Calculated properties

## Ba2MnZrS6 [P2_1/c]
r²SCAN results
average volume per atom: 23.1 Å^3/atom

## SrCu2P2 [I4/mmm]
r²SCAN results
average volume per atom: 16.6 Å^3/atom

## NaLa2CuS4 [Cmcm]
r²SCAN+rVV10 results
average volume per atom: 24.5 Å^3/atom

## Nb2RuTe4 [C2/m]
r²SCAN results
average volume per atom: 23.1 Å^3/atom

## Sr4EuCl10 [I4/mmm]
r²SCAN+rVV10 results
average volume per atom: 27.9 Å^3/atom

## Yb2Au3Sn2 [R-3m]
r²SCAN results
average volume per atom: 22.3 Å^3/atom
experimental value: volume 21.99 Å³/atom (294 K, diffraction)

## MnRh3S4 [P-43m]
r²SCAN results
average volume per atom: 19.5 Å^3/atom

## Hf3CuSi3 [C2/m]
r²SCAN results
average volume per atom: 16.1 Å^3/atom

## Ta2Se3 [C2/m]
r²SCAN+rVV10 results
average volume per atom: 22.2 Å^3/atom

## La4Pt5Au2 [P2/m]
r²SCAN results
average volume per atom: 23.4 Å^3/atom

## Ca4In3Ge4 [C2/m]
r²SCAN results
average volume per atom: 24.4 Å^3/atom

## CsCrVI6 [P312]
r²SCAN+U+rVV10 results
average volume per atom: 43.1 Å^3/atom

## Pd3Se [Immm]
r²SCAN results
average volume per atom: 15.8 Å^3/atom

## CaLa3GaSi3 [Pmm2]
r²SCAN results
average volume per atom: 26.0 Å^3/atom

## MnV5(PO4)6 [P1]
r²SCAN+U results
average volume per atom: 12.0 Å^3/atom

## Ag5Au2Zn12 [C2/m]
r²SCAN results
average volume per atom: 15.7 Å^3/atom

## Cs2InNpBr6 [Pmmn]
r²SCAN+U results
average volume per atom: 44.6 Å^3/atom

## RbNa2BeF6 [C2/c]
r²SCAN results
average volume per atom: 18.1 Å^3/atom

## LaCoZn [P-62m]
r²SCAN results
average volume per atom: 20.2 Å^3/atom

## CePa9O20 [P-1]
r²SCAN results
average volume per atom: 13.7 Å^3/atom

## Li2AgBiF6 [R3]
r²SCAN results
average volume per atom: 11.8 Å^3/atom

## Cs2NiBr5 [I4mm]
r²SCAN+U+rVV10 results
average volume per atom: 36.0 Å^3/atom

## SrLaZnGa [F-43m]
r²SCAN results
average volume per atom: 27.8 Å^3/atom

## Y2Pt4Ge3Si [P-4m2]
r²SCAN results
average volume per atom: 18.1 Å^3/atom